Simulation summary

Formula; Symmetry; System; measured; Method; Remark; Theoretical bandgap energy [eV]
monoclinic Bi₂O₆ZnZr; P2₁, #4; -; -; r2SCAN+rVV10; -; 2.19
Fe3TeI5; Cm; -; -; r2SCAN+U+rVV10; -; 0.60
rhombohedral LiO₃Ru; R-3, #148; -; -; r²SCAN; -; 1.19
triclinic EuPtTe₅Ti; P-1, #2; -; -; r²SCAN; without spin-orbit coupling; 0.06
Sr4SiSe2; P21/m; -; -; r²SCAN; -; 0.00
orthorhombic O₂Zr₃; Ama2, #40; -; -; r²SCAN; -; 0.00
hexagonal AuLaPt; P-62m, #189; -; -; r²SCAN; -; 0.00
monoclinic La₂Mg₂Te₅; Pm, #6; -; -; r2SCAN+rVV10; -; 0.60
α-AlH₄Li; -; -; -; HSE; -; 5.73
monoclinic Ba₂Sb₂Te₅; P2₁/c, #14; without spin polarization; -; HSEsol; -; 0.86
triclinic CoS₆Ta₂; P-1, #2; -; -; r2SCAN+rVV10; -; 0.56
orthorhombic As₄ScSr₃Y; Pnma, #62; -; -; r²SCAN; -; 1.18
hexagonal TeZn; P6₃mc, #186; -; TeZn (P63mc): band gap 2.3 eV (nanostructure, micro-photoluminescence of single nanowires at room temperature); DD-RSH-CAM with spin-orbit coupling; -; 2.53
tetragonal Sc₂W; I4/mmm, #139; -; -; r²SCAN; -; 0.00
triclinic Bi₂IrSe₅; P-1, #2; -; -; r2SCAN+rVV10; -; 0.23
triclinic GaO₃Ru; P-1, #2; without spin polarization; -; r²SCAN; -; 0.41